aluminium orthophosphate in P4_2/mnm | r2SCAN | electronic permittivity 1.91 | lowest optical vibration at Γ -82 cm⁻¹ | highest vibration at Γ, with the longitudinal shift 1292 cm⁻¹; vs observed: AlPO4 (P3221): electronic permittivity 2.32 (in the basal plane, optical value quoted from Weber's handbook)
tricalcium borate in R-3c | r2SCAN | electronic permittivity 3.01 | lowest optical vibration at Γ 78 cm⁻¹ | highest vibration at Γ, with the longitudinal shift 1370 cm⁻¹